Calculated properties

compound & symmetry & case & theory & remark & result & experimental value \\
\hline
novgorodovaite (CaCH$_2$O$_3$Cl) & - & - & LDA & doubtful & harmonic mean of the directional hole effective masses 2.634 m_e & - \\
La3Sb5O12 & I-43m & - & MACE-MPA-0 (machine-learned potential) & - & E$_f$ -2.38 eV/atom & - \\
VO & Pm-3m & - & r2SCAN & - & bulk modulus B$_0$ 282 GPa & - \\
CaTiO$_2$F$_2$ & R3m & - & SevenNet-0 (machine-learned potential) & - & cell volume per atom 11.5 Å³ per atom & - \\
Mg$_2$AuAg & Fm$\bar{3}$m & - & PET-OMAD-S (machine-learned potential) & - & cell volume per atom 17.4 Å³ per atom & - \\
FeNiP & Pm & (010) in-plane biaxial strain of +2%, no out-of-plane cell relaxation & PBEsol & - & magnetic moment per atom 0.39 μB/atom & - \\
VCo$_3$ & I4/mmm & - & MACE-MPA-0 (machine-learned potential) & - & E$_f$ -0.13 eV/atom & - \\
HfFeCoNi & P4mm & - & PBEsol & - & ρ 11.22 g/cm3; mean NN distance 2.498 Å; lattice constant a 3.120 Å; Hf-site bond length averaged over the 12 nearest neighbours 2.729 Å & - \\
Ruddlesden–Popper Sr3Ti2O7 & I4/mmm & - & MACE-MPA-0 (machine-learned potential) & - & cell volume per atom 13.3 Å³ per atom & volume = 12.92 Å³/atom (diffraction) \\
Mo2S3Se & P3m1 & +1.5% uniaxial strain along [1-100] & MACE-MPA-0+D3(BJ) (machine-learned potential) & - & cell volume per atom 18.5 Å³ per atom & - \\
ordered Hf$_{0.25}$Zr$_{0.75}$O$_2$ & Pmm2 & - & MACE-MPA-0+D3(BJ) (machine-learned potential) & - & cell volume per atom 11.4 Å³ per atom & - \\
PdNi$_3$ & Cmmm & - & MACE-MPA-0 (machine-learned potential) & - & wavenumber of the lowest-lying optical phonon at the Brillouin zone centre (negative if imaginary) 100.1 cm⁻¹ & - \\
TaVSe5 & I4mm & - & r2SCAN & doubtful: it includes the strain energy of another functional's geometry & E$_f$ -0.30 eV/atom & - \\
Li$_4$YSbO$_6$ & C2 & - & SevenNet-l3i5 (machine-learned potential) & without LO-TO splitting & highest optical phonon frequency at Γ 671 cm⁻¹ & - \\
alpha-Zr & P63/mmc & at 4 GPa & PBEsol & - & volume change -3.778 % & - \\
MgHgS2 & R3m & -1.5% biaxial strain in the (0001) plane & PET-MAD-S 1.6 (machine-learned potential) & - & cell volume per atom 24.0 Å³ per atom & - \\